Calculated properties

At the DFT-r2SCAN level, IrAgNiAl3 in P4mm, #99 shows a formation energy of -0.57 eV/atom. At the DFT (LDA) level, Al2CGe in P6_3/mmc, #194 shows a formation energy of -0.02 eV/atom. According to DFT-PBEsol, ordered Zr0.75Hf0.25N in Cmmm, #65 has a formation energy of -1.92 eV/atom. At the DFT-r2SCAN level, AgCuI2 in I4/mcm, #140 shows a formation energy of 0.05 eV/atom. According to DFT-r2SCAN, LaLuV2O8 in I-4m2, #119 (remark: doubtful: it includes the strain energy of another functional's geometry) has a formation energy of -3.25 eV/atom. Measurements on NiSb (P63/mmc) find a formation enthalpy of -70.61 kJ/mol (powder, 298 K, high-temperature direct synthesis calorimetry). According to MACE-MPA-0 (machine-learned potential), breithauptite (NiSb) in P63/mmc has a formation energy of -0.28 eV/atom. At the r2SCAN+D3(BJ) level, CaGe2 in P-3m1 shows a formation energy of -0.55 eV/atom. According to DFT (LDA), ordered In0.25Ga0.75As in P-4m2, #115 has a formation energy of -0.28 eV/atom.